- SrAgPO4 [I-4]: DFT-PBEsol calculated minimum direct band gap 2.633 eV
- La4SeS3Cl4 [Pm, No. 6]: DFT-PBEsol mean atomic volume 23.2 Å^3/atom
- indium(II) sulfide [Cmcm, No. 63]: CHGNet 0.3.0 (machine-learned potential) mean atomic volume 24.7 Å^3/atom; vs lab value: InS (Pnnm): volume = 23.29 Å³/atom (diffraction)
- B5Bi2As2Sb [R3m, No. 160], biaxially strained by -1% in the (0001) plane: B1WC calculated minimum direct band gap 1.417 eV